DFT results

## Mg3ZnCd2Te6 (space group Cm), (010) surface, 13.6 Å film
HSE06@PBE results
E_vac − E_VBM: 5.93 eV

## SnGe₂(0 1 0) surface (space group No. 44), slab thickness 12.8 Å, H-passivated
PBE+D3 results
E_vac − E_VBM: 4.06 eV

## wurtzite AlSb(101̄0) surface, 11.3 Å thick film
PBE0@PBE results
E_vac − E_VBM: 5.52 eV
experiment: AlSb (F-43m): ionisation energy = 5.2 eV

## Cd2ZnSe3 (space group I-4m2), (100) surface, 8.5 Å film
HSE06@PBE results
E_vac − E_VBM: 6.27 eV

## CdS(112̄0) surface (space group No. 194), 7.6 Å thick film
HSEsol results
E_vac − E_VBM: 6.92 eV
experiment: CdS (P63mc): ionisation energy = 7.21 eV

## RbAu (space group Pm-3m), (110) surface, 17.8 Å film
HSE06@PBE results
E_vac − E_VBM: 3.67 eV

## orthorhombic GeSe, two-dimensional crystal, layer count 1
DFT-LDA results
E_vac − E_VBM: 4.69 eV
experiment: GeSe (orthorhombic layered, Pnma): ionisation energy = 5.48 eV (XPS)

## InGaAlP3 (space group Cm), (010) surface, 7.9 Å film
HSE06@PBE results
E_vac − E_VBM: 5.92 eV

## SnNa₄S₄(0 0 1) surface (space group No. 114), 13.9 Å thick film
DFT (PBE) results
E_vac − E_VBM: 5.64 eV

## thortveitite-type Mg₂As₂O₇(1 1 0) surface (space group No. 12), 5.2 Å thick film
DFT (PBE) results
E_vac − E_VBM: 7.64 eV

## R8 Si (space group R-3), (10-11) surface, 19.8 Å film, hydrogen-capped
DFT (PBE) results
E_vac − E_VBM: 4.13 eV

## GaInSSe (space group No. 8), two-dimensional crystal, 2L
HSE06@PBE results
remark: doubtful
E_vac − E_VBM: 6.22 eV

## Ta₂O₅(0 1 0) surface (space group No. 65), 6.5 Å thick film
r2SCAN meta-GGA results
E_vac − E_VBM: 5.88 eV

## TiZrSeS₅, two-dimensional crystal
DFT-LDA results
remark: doubtful
E_vac − E_VBM: 5.89 eV

## orthorhombic GeS (space group No. 62), two-dimensional crystal, 3L
rVV10 results
E_vac − E_VBM: 5.12 eV
experiment: GeS (orthorhombic (GeS-type, Pnma)): ionisation energy = 5.7 eV (photoemission)

## MoBaS₄(0 0 1) surface (space group No. 88), 4.1 Å thick film
HSE06@PBE results
E_vac − E_VBM: 6.46 eV